First-principles data

As measured, unstrained CdTiO3 (Pna21) has a volume of 11.03 Å³/atom (diffraction). When CdTiO3 (Pna21) (-1.5% biaxial strain in the (010) plane) is calculated with PET-OMat-S (machine-learned potential), the atomic volume is 11 Å³ per atom.

When HfNbVTe6 (P3m1) is calculated with rev-vdW-DF2, the atomic volume is 27 Å³ per atom.

When C7H9NO2S (P1) (external pressure of 1 GPa) is calculated with r²SCAN+D3(BJ) (remark: doubtful: the cell isn't fully relaxed), the orientationally averaged effective hole mass (harmonic average) is 2.747 m_e.

We ran PBEsol on Ga3AlPBi3 (Pmm2) and found that its enthalpy of formation is 0.0 eV atom⁻¹.

When MoCo2 (I41/amd) is calculated with PET-OMat-S (machine-learned potential) (remark: without LO-TO splitting), the highest optical phonon frequency at Γ is 249 1/cm.

We ran HSE06 on Ca2LaIn9 (P4/mmm) and found that its electronic DOS in a window of about ±0.4 eV centered on the Fermi energy is 0.423 states/eV per atom.

When La2NiO4 (I4/mmm) (+1.8% shear, axes [100] and [001]) is calculated with PBEsol (remark: not the ground state; doubtful), the ΔE vs. the undeformed cell is 0.839 meV per atom and the tangential stress is 1.156 GPa.

We ran GLLB-SC on S (P3221) (external pressure of 0.5 GPa) and found that its orientationally averaged effective hole mass (harmonic average) is 1.730 m_e.

We ran PBEsol on TiRu2MoN4 (P-3m1) (external pressure of 9 GPa) and found that its electronic DOS in a window of about ±0.2 eV centered on the Fermi energy is 0.747 states/eV per atom.

We ran PBEsol on NaInSe2 (R-3m) and found that its lowest zone-centre optic mode frequency (negative when imaginary) is 93.47 1/cm.

When LaSb2O4Cl (P4/mmm) is calculated with PBEsol, the incompressibility is 79 GPa.

When Ti3VSiC2 (Cmcm) is calculated with r²SCAN+SOC, the enthalpy of formation is -0.9 eV atom⁻¹.

When Ti4CoIr8Al3 (P4/mmm) (at 8 GPa) is calculated with HSE06, the net spin moment is 0.2 μB/atom.

We ran LDA on Hg3PdGa2Al3 (P-62m) (remark: doubtful: it includes the strain energy of another functional's geometry) and found that its enthalpy of formation is -0.1 eV atom⁻¹.

We ran MS-PBEl on Au5Zn3 (P4/mmm) (+1.5% biaxial strain in the (001) plane, other dimensions held) and found that its electronic DOS in a window of about ±0.2 eV centered on the Fermi energy is 0.235 states/eV per atom.

We ran r²SCAN+rVV10 on Sc2Bi2TeSe (P4mm) (+1% equibiaxial strain in (100)) and found that its electronic DOS in a window of about ±0.2 eV centered on the Fermi energy is 0.127 states/eV per atom, its ΔE vs. the undeformed cell is 1.437 meV per atom and its average in-plane stress (tensile positive) is 0.958 GPa.